With r²SCAN, we obtain for Tl2Mn3Se4 (space group Ibam, orthorhombic) a maximum local magnetic moment of 4.19 μB, a μ_0M of 0.00 T and an energy by which FM order is favored over the best competing order of -265 meV per magnetic atom.
With r2SCAN+U, we obtain for MnFeF6 (space group P4/mmm, tetragonal) (remark: the magnetic order is undecided) a maximum local magnetic moment of 4.12 μB, a μ_0M of 0.10 T, a magnitude of the spin polarisation P at the Fermi energy of 100 % and an energy by which FM order is favored over the best competing order of -4 meV per magnetic atom.
With r2SCAN+U, we obtain for Bi3CrO6 (space group P21/m, monoclinic) a maximum local magnetic moment of 2.42 μB, a μ_0M of 0.00 T and an energy by which FM order is favored over the best competing order of -9 meV per magnetic atom.
With r2SCAN+U, we obtain for LiFePO5 (space group C2/m, monoclinic) a maximum local magnetic moment of 3.85 μB, a μ_0M of 0.00 T and an energy by which FM order is favored over the best competing order of -54 meV per magnetic atom.
With r²SCAN, we obtain for GdB2C (space group I41/amd, tetragonal) a maximum local magnetic moment of 6.90 μB, a μ_0M of 0.00 T, a magnitude of the spin polarisation P at the Fermi energy of 0.0 % and an energy by which FM order is favored over the best competing order of -30 meV per magnetic atom.
Calculations on Eu2AgAlSn2 (space group P3m1, trigonal) with r2SCAN+rVV10 (remark: the magnetic order is undecided) yield a maximum local magnetic moment of 6.83 μB, a μ_0M of 1.08 T, a magnitude of the spin polarisation P at the Fermi energy of 71 % and an energy by which FM order is favored over the best competing order of 1 meV per magnetic atom.
With r2SCAN+U, we obtain for CrVO3F (space group Amm2) a maximum local magnetic moment of 2.39 μB, a μ_0M of 0.75 T and an energy by which FM order is favored over the best competing order of 18 meV per magnetic atom.
Calculations on CsTcBr3 (space group Pm-3m, cubic) with HSE06 yield a maximum local magnetic moment of 3.83 μB, a μ_0M of 0.00 T and an energy by which FM order is favored over the best competing order of -217 meV per magnetic atom.
With r²SCAN, we obtain for Tl4Mn3Cl12 (space group I4/mmm, tetragonal) a maximum local magnetic moment of 4.03 μB, a μ_0M of 0.00 T and an energy by which FM order is favored over the best competing order of -1 meV per magnetic atom.
With r²SCAN, we obtain for Li2NiFeO4 (space group P21, monoclinic) a maximum local magnetic moment of 3.49 μB, a μ_0M of 0.00 T and an energy by which FM order is favored over the best competing order of -284 meV per magnetic atom.
Calculations on La4Eu3Rh4Te5 (space group R-3m, rhombohedral) with PBE yield a maximum local magnetic moment of 6.81 μB, a μ_0M of 0.51 T, a magnitude of the spin polarisation P at the Fermi energy of 84 % and an energy by which FM order is favored over the best competing order of 7 meV per magnetic atom.
With PBE, we obtain for Gd3RhPt2Sn3 (space group P-62m, hexagonal) a maximum local magnetic moment of 6.96 μB, a μ_0M of 0.00 T, a magnitude of the spin polarisation P at the Fermi energy of 0.0 % and an energy by which FM order is favored over the best competing order of -2 meV per magnetic atom.
With r2SCAN+rVV10, we obtain for TiMn4Cu2Sn (space group Amm2, orthorhombic) a maximum local magnetic moment of 3.64 μB, a μ_0M of 1.26 T and a magnitude of the spin polarisation P at the Fermi energy of 25 %.
With r²SCAN, we obtain for Ti2VCo3B3 (space group Amm2, orthorhombic) a maximum local magnetic moment of 1.17 μB, a μ_0M of 0.00 T, a magnitude of the spin polarisation P at the Fermi energy of 0.0 % and an energy by which FM order is favored over the best competing order of -11 meV per magnetic atom.
In experiments on CoO (Fm-3m), the ordered moment is 3.8 μB (NaCl type, for Co, extrapolated to 0 K). Calculations on rock-salt CoO (space group Fm-3m) with r²SCAN yield a maximum local magnetic moment of 2.51 μB, a μ_0M of 0.00 T and an energy by which FM order is favored over the best competing order of -123 meV per magnetic atom.
As measured, NaMnO2 (C2/m) has an ordered moment of 2.92 μB (for Mn, neutron powder diffraction). Calculations on NaMnO2 (space group I41/amd, tetragonal) with HSE06 yield a maximum local magnetic moment of 3.32 μB, a μ_0M of 0.00 T and an energy by which FM order is favored over the best competing order of -52 meV per magnetic atom.